DFT results

ordered Mg0.2Hg0.8Te in Cm, #8, Ga_Hg defect (site 3 of 4), 1 in 12 by HSE06 → calculated widest DOS gap near the Fermi level EF 0.207 eV, calculated energy gap between occupied and unoccupied states 0.000 eV
Ta2Se, freestanding sheet by LDA → WF 3.96 eV
MnHfAs2 in P-3m1, #164 by PET-OMat-S (machine-learned potential) → K0 73 GPa
(100)-oriented Co2Cu5 surface in Immm, #71, 6.1 Å film by r²SCAN+rVV10 (remark: doubtful) → mean density of states in a window of roughly ±0.2 eV centred on EF 0.448 states/eV per atom, spin polarization ratio near the Fermi energy -10.40 %
(11-20)-oriented MgCd2S2Te surface in P3m1, #156, 6.4 Å film by PET-MAD-S 1.6 (machine-learned potential) → surface formation energy 0.41 J m⁻²
(100)-oriented Nb4Ru surface in C2/m, #12, 12.9 Å film by HSE03+SOC → calculated band gap 0.00 eV
(110)-oriented Heusler MgPd2Sb surface, 11.4 Å film by MGGAC → WF 4.40 eV
(100)-oriented Ni4Zn3Ge surface in I4/mmm, #139, 9.6 Å film by LDA → WF 4.49 eV
MgZn3O4 in Cc, neutral Zn interstitial, 32-atom cell by HSE06 → calculated widest DOS gap near the Fermi level EF 1.689 eV, calculated energy gap between occupied and unoccupied states 1.689 eV; vs lab value: Mg0.25Zn0.75O (alloy, wurtzite, P63mc): band gap = 3.8 eV (film, 300 K, optical absorption)
Sc2Cu2Bi in P4/mbm, (101) surface, 6.7 Å film by r²SCAN+SOC → mean density of states in a window of roughly ±0.2 eV centred on EF 0.589 states/eV per atom
(100)-oriented BaMnFeP2 surface in I-4m2, #119, 3.8 Å film by r2SCAN → surface formation energy 0.83 J m⁻²
LaCoAl in Pbcm, #57, Ir_Co defect, 1 in 8 by vdW-DF-C09 → mean density of states in a window of roughly ±0.4 eV centred on EF 0.770 states/eV per atom
LuScCu2O2S2 in P4mm, #99 by PBEsol → atomic volume 13.7 Å³ per atom
trigonal Se in P3121, #152, Ge_Se defect, 11.1% Ge by LDA → calculated energy gap between occupied and unoccupied states 0.000 eV
BaCo2F6 in P-31m by PET-OMat-S (machine-learned potential) → K0 61 GPa
Fe6BGe2 in P-62m, #189, Fe_Ge^× defect, 27-atom cell, from the pure elements by HSE06 (remark: doubtful: it includes the strain energy of another functional's geometry) → E_f -0.21 eV
(11-20)-oriented Co2AgAl surface in P-6m2, #187, 8.0 Å film by HISS (remark: doubtful: it includes the strain energy of another functional's geometry) → surface formation energy 1.46 J m⁻²
CaSc2Zr3N6 in P-1, #2, H_i^× defect, 36-atom cell by HISS → mean density of states in a window of roughly ±0.4 eV centred on EF 0.146 states/eV per atom
Al2O3 in P63/mmc, (10-10) surface, 7.8 Å film by sX-LDA → calculated Eg (direct) 4.205 eV; vs lab value: bulk Al2O3 (hR10, R-3c): band gap = 8.7 eV (ceramic, >99% purity)
Ag2ZnGeTe4 in I-42m, #121 by HSE06 → mean density of states in a window of roughly ±0.4 eV centred on EF 0.046 states/eV per atom
Au2In2SnBi in R3m, neutral Bi-on-In antisite (4-fold site), 24-atom cell by r2SCAN → mean density of states in a window of roughly ±0.4 eV centred on EF 0.384 states/eV per atom
ordered Ga0.25Al0.75N in P-4m2, #115, Hg_Al defect (site 2 of 2), 1 in 24 by LDA → calculated widest DOS gap near the Fermi level EF 2.714 eV, calculated energy gap between occupied and unoccupied states 0.000 eV; vs lab value: Ga0.25Al0.75N (alloy, wurtzite, P63mc): band gap = 5.25 eV (film, 300 K, deep-UV photoluminescence)
(001)-oriented Au8Sn surface in I4/mmm, #139, 6.1 Å film by HSE06 (remark: doubtful: it includes the strain energy of another functional's geometry) → surface formation energy 0.87 J m⁻²
ScOBr, neutral Br vacancy in a sheet, 24-atom cell by PBEsol → total spin magnetic moment of the cell 1 μ_B, maximum local spin moment 0.125 μ_B